Crystal, Symmetry, Case, Method, Remark, Result, experiment
Ti3MnRh2, P4/mmm, "neutral Ti-on-Mn antisite, 24-atom cell, from the pure elements", PBEsol, -, defect formation energy 1.17 eV, -
Ga5Mg6N, R-3c, -, PET-OMat-S (machine-learned potential), -, single-crystal elastic constant C44 25.14 GPa; Hill-averaged Poisson ratio 0.351, -
Zn4Mg2S3Se3, Pm, "chlorine substituting for selenium (site 3 of 3), 1/6 substitution", r2SCAN+rVV10, doubtful: it includes the strain energy of another functional's geometry, substitution energy E_sub 1.36 eV, -
MgIn5Se8, I-4m2, "neutral Se interstitial, 28-atom cell, from the pure elements", HSE06, doubtful: it includes the strain energy of another functional's geometry, defect formation energy 0.91 eV, -
InCu3O6, C2/m, "gold substituting for copper (4-fold site), 1/9 substitution", PBEsol+DMFT, -, maximum long-time d-shell magnetic moment in the paramagnetic phase 0.449 μB; largest unscreened (instantaneous) d-shell local moment 1.014 μB, -
In5Sr, Cmmm, -, HISS, -, electronic DOS in a window of about ±0.2 eV centered on the Fermi energy 0.323 states/eV per atom, -
RhCu2, P-3m1, "Ag substituting for Rh, 1 in 9", vdW-DF, doubtful: it includes the strain energy of another functional's geometry, substitution energy E_sub 0.54 eV, -
Cu2MgSiSe4, I-42m, -, PBEsol, -, E_f -0.52 eV per atom, -
D019 Ir3W, P63/mmc, -, r²SCAN, -, length of lattice vector a 5.516 angstrom; cell length c 4.409 angstrom, "a = 5.496, c = 4.39 Å (diffraction)"
GaTi3Zr3Sb2, P-62m, "neutral zirconium monovacancy, 27-atom host supercell", HSE06, -, electronic DOS in a window of about ±0.4 eV centered on the Fermi energy 0.446 states/eV per atom, -
MgNiO2, Pmmm, "Cl substituting for O (next to 4 Mg and 2 Ni), 1 in 24", DD-RSH-CAM, -, computed width of the largest electronic gap close to EF 1.105 eV; computed occupied-unoccupied gap 1.042 eV; net spin magnetisation per cell 1 μB; maximum local spin moment 1.818 μB, -
Ti3Sb (101) surface, I4/mcm, 7.0 Å slab, r²SCAN, -, mean nearest-neighbor separation 2.699 angstrom; distance between the top and bottom atomic planes of the slab 5.668 angstrom; shortest interatomic distance d_min 2.596 angstrom, -
Pt4ThLaSi4, C2/m, -, r²SCAN, -, length of lattice vector a 6.043 angstrom; length of lattice vector b 9.917 angstrom; cell length c 6.053 angstrom, -
Zn2CdMg2Se5, I-4m2, -, HSE06, -, length of lattice vector a 4.155 angstrom; cell length c 29.60 angstrom; ρ 4.463 g cm⁻³; mean nearest-neighbor separation 2.528 angstrom; shortest interatomic distance d_min 2.487 angstrom, -
BiSrBaF2 (100) surface, I4mm, 6.2 Å slab, LDA, -, computed VBM–CBM gap 0.00 eV, -
α-YSF (100) surface, -, 3.7 Å slab, HSE06, -, γ_surf 0.41 J/m², -
PdMgSrGe2 (100) surface, I-4m2, 8.6 Å slab, HSE12s, doubtful: it includes the strain energy of another functional's geometry, γ_surf 0.98 J/m², -
ordered Ge0.25Si0.75, P-4m2, "arsenic substituting for germanium (site 1 of 2), 1/12 substitution", PET-OMat-S (machine-learned potential), -, substitution energy E_sub 0.24 eV, -
Al4Pt5PdCa2, Cmmm, -, LDA, -, volume per atom 17.1 Å³/atom, -
GaMg3 (111) surface, Pm-3m, 12.5 Å slab, r2SCAN+SOC, -, E_vac − EF 3.81 eV, -
Nb3B2, P4/mbm, "titanium substituting for niobium (6-fold site), 1/18 substitution", r2SCAN+SOC, -, electronic DOS in a window of about ±0.4 eV centered on the Fermi energy 0.328 states/eV per atom, -
Al4Cu2Ti (11-20) surface, R3m, 7.0 Å slab, PBEsol, -, E_vac − EF 4.02 eV, -
Ac2MgO4 (100) surface, I4/mmm, 7.9 Å slab, r²SCAN, -, electron affinity 1.25 eV, -
Li2O, P42/mnm, "(101) surface, 10.0 Å film", HSE06, -, γ_surf 0.86 J/m², -